First-principles data

* CuLiSb₂Sr₂ (space group P-6m2, #187), lattice fixed to that of LiSr₂CuAs₂: HSE theoretical energy band gap 0.62 eV
* CuIr₂Zn₄ (space group Cmmm, #65), lattice fixed to that of Ir₂AuZn₄: r2SCAN+SOC theoretical energy band gap 0.00 eV
* As₄In₅P (space group I-4m2, #119): r²SCAN theoretical energy band gap 0.25 eV
* GeP (space group R-3m, #166): HSE06+D3(BJ) theoretical energy band gap 0.00 eV; vs measured: GeP (C2/m): band gap 0.9 eV
* Ga₃InN₄ (space group R3m, #160): r2SCAN+D4 theoretical energy band gap 0.98 eV; vs measured: In0.25Ga0.75N (alloy, wurtzite, P63mc): band gap 2.71 eV (film, spectroscopic ellipsometry)
* Li4SrAs2 (space group R-3m): r²SCAN theoretical energy band gap 1.27 eV
* CsKScBiS4 (space group P2/m): HSE theoretical energy band gap 2.57 eV
* ClO₆PtRb (space group P312, #149): HSE theoretical energy band gap 3.28 eV
* O₅V₂ (space group C2/m, #12), lattice fixed to that of Nb₂O₅: HSE theoretical energy band gap 2.09 eV; vs measured: unstrained O5V2 (Pmmn): band gap 2.2 eV (indirect)
* RhSiV₆ (space group Pm-3, #200): HISS theoretical energy band gap 0.00 eV
* PTa₂ (space group P-62m, #189): r²SCAN theoretical energy band gap 0.00 eV
* spinel GeMg₂O₄: MN15 theoretical energy band gap 7.44 eV; vs measured: GeMg2O4 (spinel, Fd-3m): optical gap 5.1 eV (film, spectroscopic ellipsometry)
* MnRh2Al3 (space group P4/mmm), on the lattice of MnCo2Al3: r²SCAN theoretical energy band gap 0.00 eV
* Cd₄SSeTe₂ (space group I-42m, #121): revPBE0 theoretical energy band gap 2.02 eV
* SrPbCu2P2 (space group P-3m1): HSE theoretical energy band gap 0.00 eV
* HfP2O6F2 (space group P-3m1): r2SCAN+D3(BJ) theoretical energy band gap 5.50 eV
* Cu₃Mg₃S₄Te₂ (space group P3m1, #156): HSE theoretical energy band gap 0.00 eV
* CaMgCd2O4 (space group Cmmm): v2-sregTM theoretical energy band gap 0.75 eV
* Br₄CaCl₂Mn (space group C2, #5): evGW0@r2SCAN theoretical energy band gap 2.65 eV
* NbP (space group Cmcm, #63): HSE theoretical energy band gap 0.00 eV; vs measured: NbP (I41md): band gap 0 eV (a metal, no gap)
* Cd₄MgS₅ (space group R3m, #160), biaxial ε∥ = -1.2%, (11-20) plane: rev-vdW-DF2 theoretical energy band gap 1.20 eV
* Cd₂Mg₅S₇ (space group R3m, #160): Hartree-Fock theoretical energy band gap 9.71 eV
* NbPdS₂ (space group P-6m2, #187): GGA-PBEsol theoretical energy band gap 0.00 eV
* Zn4Te3Se (space group Cm): r²SCAN (remark: doubtful: this method may have relaxed the cell to another structure than the given one) theoretical energy band gap 1.77 eV